[PET-OMat-S (machine-learned potential)] NbTiGe2Si2 (C2, No. 5): shear modulus (Hill average) = 98.10 GPa, Young's modulus (Hill average) = 238.5 GPa
[MACE-MPA-0 (machine-learned potential)] Al3InMg2O8 (Cm, No. 8): shear modulus (Hill average) = 70.88 GPa, Young's modulus (Hill average) = 186.4 GPa, Poisson's ratio (Hill average) = 0.315, longitudinal speed of sound in a polycrystal = 7.985 km/s, transverse speed of sound in a polycrystal = 4.153 km/s, elastic Debye temperature = 627.0 K
[PET-OMat-S (machine-learned potential)] SnGe2SeTe2 (Cm, No. 8): shear modulus (Hill average) = 15.79 GPa, Young's modulus (Hill average) = 40.16 GPa, Poisson's ratio (Hill average) = 0.272, longitudinal speed of sound in a polycrystal = 2.943 km/s, transverse speed of sound in a polycrystal = 1.648 km/s, elastic Debye temperature = 178.8 K
[PET-OMat-S+D3(BJ) (machine-learned potential)] ScInN2 (Pmm2): shear modulus (Hill average) = 112.5 GPa, Young's modulus (Hill average) = 280.2 GPa, Poisson's ratio (Hill average) = 0.246
[MACE-MPA-0 (machine-learned potential)] Zn3Hg3Cd2S8 (P3m1, No. 156): shear modulus (Hill average) = 18.52 GPa, Young's modulus (Hill average) = 49.88 GPa, elastic constant C11 = 76.16 GPa, elastic constant C12 = 42.58 GPa, elastic constant C13 = 36.84 GPa, elastic constant C33 = 104.9 GPa
[PET-OMat-S (machine-learned potential)] ferroelectric lithium tantalate: shear modulus (Hill average) = 85.00 GPa, Young's modulus (Hill average) = 207.3 GPa, elastic constant C11 = 219.6 GPa, elastic constant C12 = 48.77 GPa, elastic constant C13 = 80.27 GPa, elastic constant C33 = 262.2 GPa [measured: shear modulus = 92.02 GPa (trigonal, 298 K, Hill average of single-crystal elastic constants), Young's modulus = 200 GPa (approximate value), C11 = 233 GPa (single crystal, 298 K, constant field), C12 = 47 GPa (trigonal, single crystal, constant electric field), C13 = 83.58 GPa (296 K, ultrasonic velocities), C33 = 279.8 GPa (single crystal, 298 K)]
[PET-OMat-S+D3(BJ) (machine-learned potential)] In2SeS (P63mc): shear modulus (Hill average) = 15.56 GPa, Young's modulus (Hill average) = 40.21 GPa, elastic constant C11 = 71.68 GPa, elastic constant C12 = 28.17 GPa, elastic constant C13 = 16.46 GPa, elastic constant C33 = 40.56 GPa
[EAM (force field)] AgCo3 (I4/mmm, No. 139): shear modulus (Hill average) = 46.63 GPa, Young's modulus (Hill average) = 127.5 GPa, elastic constant C11 = 188.4 GPa, elastic constant C12 = 150.2 GPa, elastic constant C13 = 141.2 GPa, elastic constant C33 = 196.7 GPa
[MACE-MPA-0 (machine-learned potential)] Co2RhRu (P4/mmm, No. 123): shear modulus (Hill average) = 124.1 GPa, Young's modulus (Hill average) = 316.0 GPa, elastic constant C11 = 416.1 GPa, elastic constant C12 = 110.5 GPa, elastic constant C13 = 178.8 GPa, elastic constant C33 = 319.7 GPa
[PET-OMat-S+D3(BJ) (machine-learned potential)] ordered GaTe0.5S0.5 (R3m, No. 160): shear modulus (Hill average) = 16.03 GPa, Young's modulus (Hill average) = 40.48 GPa, elastic constant C11 = 80.92 GPa, elastic constant C12 = 21.60 GPa, elastic constant C13 = 9.68 GPa, elastic constant C33 = 36.10 GPa
[r2SCAN] MgCdO2 (P4/mmm): shear modulus (Hill average) = 75.67 GPa, Young's modulus (Hill average) = 195.4 GPa, energy of mixing from CdO and MgO in the Fm-3m structure = 166.5 meV/atom, Poisson's ratio (Hill average) = 0.291, longitudinal speed of sound in a polycrystal = 6.533 km/s, transverse speed of sound in a polycrystal = 3.545 km/s
[PET-OMAD-S (machine-learned potential)] AlGaSbAs (Pm, No. 6): shear modulus (Hill average) = 32.55 GPa, Young's modulus (Hill average) = 81.75 GPa, highest zone-centre vibration of the computed cell = 340.4 cm⁻¹, energy of mixing from GaAlSb2 and GaAlAs2 in the R3m structure = 24.56 meV/atom, Poisson's ratio (Hill average) = 0.256, Vickers hardness (empirical estimate) = 4.915 GPa
[PBE] SnGe3SeSTe2 (Pm, No. 6): shear modulus (Hill average) = 16.24 GPa, Young's modulus (Hill average) = 40.15 GPa, highest zone-centre vibration of the computed cell = 272.0 cm⁻¹, energy of mixing from SnGe3Se2Te2 and SnGe3S2Te2 in the Pm structure = 1.149 meV/atom, Poisson's ratio (Hill average) = 0.236, longitudinal speed of sound in a polycrystal = 2.936 km/s
[MACE-MPA-0 (machine-learned potential)] Pb4TeSSe2 (I4/mmm, No. 139): shear modulus (Hill average) = 20.36 GPa, Young's modulus (Hill average) = 52.70 GPa, highest zone-centre vibration of the computed cell = 181.3 cm⁻¹, Poisson's ratio (Hill average) = 0.294, longitudinal speed of sound in a polycrystal = 3.012 km/s, transverse speed of sound in a polycrystal = 1.628 km/s
[PBEsol] GeSi3C3Sn (Cm, No. 8) (remark: doubtful): shear modulus (Hill average) = 104.3 GPa, Young's modulus (Hill average) = 254.0 GPa, Poisson's ratio (Hill average) = 0.217, Vickers hardness (empirical estimate) = 15.76 GPa, longitudinal speed of sound in a polycrystal = 7.858 km/s, transverse speed of sound in a polycrystal = 4.723 km/s
[PET-MAD-S 1.6 (machine-learned potential)] In2Ga2SbP3 (Fmm2): shear modulus (Hill average) = 34.87 GPa, Young's modulus (Hill average) = 88.29 GPa, highest zone-centre vibration of the computed cell = 339.8 cm⁻¹, energy of mixing from InGaSb2 and InGaP2 in the P-4m2 structure = 40.59 meV/atom, Poisson's ratio (Hill average) = 0.266, Vickers hardness (empirical estimate) = 5.266 GPa
[PBE] Cd2AsCl (P3m1, No. 156) (remark: doubtful): shear modulus (Hill average) = 5.03 GPa, Young's modulus (Hill average) = 14.14 GPa, elastic constant C11 = 49.26 GPa, elastic constant C12 = 43.10 GPa, elastic constant C13 = 12.23 GPa, elastic constant C33 = 24.56 GPa
[PET-OMat-S (machine-learned potential)] SnZn4SiGe2N8 (P1, No. 1): shear modulus (Hill average) = 89.84 GPa, Young's modulus (Hill average) = 226.1 GPa, highest zone-centre vibration of the computed cell = 805.2 cm⁻¹, energy of mixing from Zn2SnGeN4 and Zn2SiGeN4 in the Pc structure = 0.035 meV/atom, Poisson's ratio (Hill average) = 0.258, longitudinal speed of sound in a polycrystal = 6.906 km/s
[MACE-MPA-0 (machine-learned potential)] TaLu2AsO8 (Cm, No. 8): shear modulus (Hill average) = 78.38 GPa, Young's modulus (Hill average) = 201.3 GPa, highest zone-centre vibration of the computed cell = 832.2 cm⁻¹, Poisson's ratio (Hill average) = 0.284, longitudinal speed of sound in a polycrystal = 5.572 km/s, transverse speed of sound in a polycrystal = 3.059 km/s
[MACE-MPA-0 (machine-learned potential)] Pd16SbPI2 (I-4, No. 82): shear modulus (Hill average) = 21.46 GPa, Young's modulus (Hill average) = 60.44 GPa, highest zone-centre vibration of the computed cell = 300.8 cm⁻¹, energy of mixing from Pd8PI and Pd8SbI in the P-4 structure = 1.967 meV/atom
[PBEsol] In3GaPAs2Sb (Pm) (remark: doubtful): shear modulus (Hill average) = 28.63 GPa, Young's modulus (Hill average) = 73.46 GPa, Poisson's ratio (Hill average) = 0.283, Vickers hardness (empirical estimate) = 4.323 GPa, longitudinal speed of sound in a polycrystal = 4.181 km/s, transverse speed of sound in a polycrystal = 2.300 km/s
[PW91] Sn4GeC3 (P-43m, No. 215): shear modulus (Hill average) = 52.74 GPa, Young's modulus (Hill average) = 132.7 GPa, highest zone-centre vibration of the computed cell = 501.1 cm⁻¹, energy of mixing from SnGe and SnC in the F-43m structure = 217.7 meV/atom
[SevenNet-l3i5 (machine-learned potential)] Fe2CaPAs (I4mm, No. 107): shear modulus (Hill average) = 43.82 GPa, Young's modulus (Hill average) = 112.5 GPa, elastic constant C11 = 209.8 GPa, elastic constant C12 = 83.88 GPa, elastic constant C13 = 60.51 GPa, elastic constant C33 = 75.00 GPa
[PET-MAD-S 1.6 (machine-learned potential)] Si6Sn3Ge2C (P3): shear modulus (Hill average) = 49.15 GPa, Young's modulus (Hill average) = 122.1 GPa, highest zone-centre vibration of the computed cell = 638.9 cm⁻¹, energy of mixing from Si2SnGe and Si2SnC in the P31m structure = 38.99 meV/atom, Poisson's ratio (Hill average) = 0.242, longitudinal speed of sound in a polycrystal = 5.745 km/s